Simulation summary

When 2H-silicon carbide (P6₃mc, no. 186) (under uniaxial strain of -0.5% in the [0001] direction) is calculated with non-SCC DFTB (tight binding) (remark: without LO-TO splitting), the highest Γ-point phonon frequency is 810 cm⁻¹. In the lab, unstrained SiC (3-layer polytype, F-43m) shows a highest zone-centre phonon of 795 cm⁻¹ (Raman).
We ran SevenNet-0 (machine-learned potential) on Mg₃N₂O₈ (P2₁/c, no. 14) and found that its K0 is 74 GPa.
We ran AM05 on ScNbC₂ (R3̄m, no. 166) (-0.5% (0001) biaxial strain) (remark: doubtful: it includes the strain energy of another functional's geometry) and found that its strain-induced change in total energy is -1.675 meV per atom.
When RuCoNiSi₆ (P3m1, no. 156) is calculated with PBEsol, the length of lattice vector a is 3.830 Å, the cell length c is 9.541 Å, the theoretical density is 5.306 g/cc, the nearest-neighbor distance averaged over all atoms is 2.320 Å, the shortest Ni–X distance (X in the first shell) is 2.335 Å and the longest Ni bond length in the first coordination shell is 2.357 Å.